Simulation summary

ScAgTe2 (space group #160) by r²SCAN → calculated minimum direct energy gap 1.244 eV
cubic InN, ε_biax = -1.2% in the (001) plane by HSE06 → calculated minimum direct energy gap 0.478 eV [experimental value: unstrained InN (zincblende, F-43m): band gap = 0.61 eV (direct)]
LiBiSSe (space group #160) by MS2 → calculated minimum direct energy gap 1.471 eV
Cs2Al2Sb2S (space group C2/m) by PBEsol0 → calculated minimum direct energy gap 2.203 eV
KAg2PS4 (space group I-42m) by HSE06 → calculated minimum direct energy gap 3.060 eV
MgCdZnO3 (space group #8) by HSEsol → calculated minimum direct energy gap 2.291 eV
BaLaNO (space group R3m), +1.5% biaxial strain in the (10-10) plane by ωB97X → calculated minimum direct energy gap 6.742 eV
SiP (space group #164) by r²SCAN50 → calculated minimum direct energy gap 4.918 eV [experimental value: SiP (Cmc21): band gap = 1.71 eV]
Ca4ZnO5 (space group #79), +1.8% shear, axes [001] and [110] by GGA-PBEsol → calculated minimum direct energy gap 3.266 eV
BiGaF6 (space group #148), in the unit cell of BiInF6 by DD-r²SCANH+SOC (remark: doubtful: a control may not isolate what it is meant to, or may not be quite as described) → calculated minimum direct energy gap 8.524 eV
ordered RbKSe0.5S0.5 (space group #31), ε_biax = +1% in the (010) plane by CAM-B3LYP → calculated minimum direct energy gap 5.679 eV
MgZn2O3 (space group #156), under 5 GPa pressure by GGA-PBEsol → calculated minimum direct energy gap 1.248 eV [experimental value: MgZn2O3 (alloy, P63mc): band gap = 3.99 eV (film, optical transmission)]
Ca2MgSe3 (space group #71) by HSE06 → calculated minimum direct energy gap 3.505 eV
Sr2YAlAg2Se6 (space group Cm) by HISS+SOC → calculated minimum direct energy gap 1.800 eV
ordered K0.5Na0.5AgSe (space group #164) by TPSSh → calculated minimum direct energy gap 0.713 eV
WSSe (space group #164), ε_biax = -2.4% in the (0001) plane by MVS → calculated minimum direct energy gap 2.170 eV [experimental value: WSSe (alloy, P63/mmc): optical gap = 1.77 eV (1 layer, micro-photoluminescence peak)]
MgTe (space group #136) by mTASK → calculated minimum direct energy gap 5.258 eV [experimental value: MgTe (zincblende, F-43m): band gap = 3.4 eV (direct, low temperature)]
NaKS (space group #129) by B3PW91 → calculated minimum direct energy gap 3.336 eV
NaAcSbH (space group #187), -1% uniaxial deformation along [0001] by TASK → calculated minimum direct energy gap 1.482 eV
scheelite-type LuVO4 (space group #88) by RS-DDH+SOC → calculated minimum direct energy gap 4.581 eV [experimental value: LuVO4 (I41/amd): band gap = 3.8 eV (single crystal)]
Cd3SnS3Te (space group R3m) by GGA-PBEsol → calculated minimum direct energy gap 1.622 eV
ZnInAlS4 (space group #82), ε_biax = -1.5% in the (100) plane by r²SCAN+D3(BJ)-ATM → calculated minimum direct energy gap 2.656 eV
SiO2 (space group #4), under 8 GPa pressure by GGA-PBEsol → calculated minimum direct energy gap 5.856 eV [experimental value: SiO2 (P42/mnm) at ambient pressure: optical gap = 8.75 eV (single crystal, 290 K, optical absorption threshold)]
Hg4SSe3 (space group P3m1) by HISS+SOC (remark: doubtful: the gap is so narrow that the bands may be crossed or inverted) → calculated minimum direct energy gap 0.124 eV